First-principles data

crystal  space group  case  method  remark  net spin moment [μB per atom]  measured
Fe8B3C  P422  -  GGA-PBEsol  -  1.11  -
TiMn2Ga  Fm-3m  (001)-plane biaxial strain: -2.4%  LDA  doubtful  0.74  -
CuSiO3  Pmma  -  r²SCAN+rVV10  not the ground state  0.20  -
RhNiCu2  Pmm2  -  r²SCAN+rVV10  -  0.36  -
L12 Co3Pt  -  -  MS-B86bl  -  1.54  -
half-Heusler CoNbSb  -  lattice fixed to that of CoZnSb  LDA  -  0.00  -
Cd4MnSeTe4  R3m  -  HSE12s  not the ground state  0.50  -
YbCo2  Fd-3m  +1% biaxial strain in the (001) plane  LDA  4f moments left out  0.43  -
Fe2Si  P-3m1  -  AM05  -  0.67  -
Ru2RhCo  P2/m  on the lattice of Ru2RhPt  r²SCAN  -  1.09  -
MnCoZn4  P4/mmm  uniaxial strain ∥ [100]: -1%  r²SCAN  -  0.87  -
Sc3Zr2TiCo6  Cmmm  (001)-plane biaxial strain: +2.4%  TM  -  0.30  -
MnPd2Pb  Fm-3m  -  TM  -  1.06  -
Fe3Ge  Pm-3n  -  AM05  -  1.78  Fe3Ge (hexagonal DO19, P63/mmc): saturation moment per atom = 1.637 μB (5 K, VSM magnetometry)
CoNi3Mn2  P3m1  -  r²SCAN  -  1.76  -
MnAu5  P-62m  -  LDA  -  0.71  -
SrCu3O4  Cmmm  -  LDA+U  doubtful  0.12  -
Ta5Co  P2/m  -  r²SCAN  -  0.14  -
RhCo3Zn4  P4/mmm  lattice fixed to that of RhPt3Zn4  LDA  -  0.31  -
Fe5Ga  Cmmm  -  optB88-vdW  -  1.74  -
Mn3RhAs  P-4m2  -  LDA  doubtful: it relaxed to a cell whose proportions differ from the given one's by over 8%  0.00  -
W3CrSi2C6  P3m1  -  PBEsol+SOC  -  0.17  -
NaFePb2O6  R3  -  HSE  -  0.30  -
ZrTiV2O8  P1  -  MVS  -  0.17  -